DFT results

With GGA-PBEsol, we obtain for Al2Ga2SbBi3 [Pm] a volume of 26.5 Å³/atom.
Calculations on barium hexaboride [Pm-3m] (+3% (111) biaxial strain) with PET-OMat-S (machine-learned potential) (remark: without LO-TO splitting) yield a top optical phonon of 1015 cm-1.
Calculations on PdNi3Al4 [P4/mmm] with r²SCAN yield a density of states within about 0.2 eV of the Fermi level of 0.375 states/eV per atom.
With GGA-PBE, we obtain for TiW [Pm-3m] (-2.4% [111] uniaxial strain) a density of states within about 0.2 eV of the Fermi level of 1.673 states/eV per atom, a mean Fermi velocity of 4.412 10⁵ m/s, an energy relative to the unstrained cell of 4.487 meV/atom and a uniaxial stress, positive in tension of -3.164 GPa.
With GGA-PBEsol, we obtain for Sr2GeMnO6 [P-3m1] (on the lattice of Sr2PbMnO6) a net moment of 0.30 μB/atom.
Calculations on molybdenum [P6_3/mmc] with r²SCAN yield a volume of 16.0 Å³/atom. In the lab, Mo (Im-3m) shows a volume of 15.57 Å³/atom (diffraction).
Calculations on copper with GGA-PBE yield a density of states within about 0.2 eV of the Fermi level of 0.301 states/eV per atom, a mean Fermi velocity of 11.09 10⁵ m/s, a shear modulus (Hill average) of 47.84 GPa, a Young's modulus (Hill average) of 128.2 GPa, an elastic constant C11 of 167.0 GPa and an elastic constant C12 of 117.4 GPa. Experimentally, it has a shear modulus of 45.5 GPa (polycrystal, 291 K, worked, oscillation method), a Young's modulus of 123 GPa (fcc), a C11 of 170 GPa (fcc, single crystal, 298 K) and a C12 of 121 GPa (fcc, single crystal, 298 K).
With r²SCAN, we obtain for MgPbO3 [R-3] (at 5 GPa) an enthalpy relative to the R3c structure of 24.73 meV/atom.
With GGA-PBE, we obtain for TiReSi [P-62m] a volume of 14.5 Å³/atom.
With PBE+D3, we obtain for HgInAlTe4 [I-4] a mean electron mass of 0.11 m_e.
Calculations on Si15C [Amm2] with SevenNet-0 (machine-learned potential) yield an energy of formation of 0.10 eV/atom.
With PET-OMat-S (machine-learned potential), we obtain for In3Al2GaP3As3 [Cm] (-1% [001] uniaxial strain) an energy relative to the unstrained cell of 0.733 meV/atom and a uniaxial stress, positive in tension of -0.932 GPa.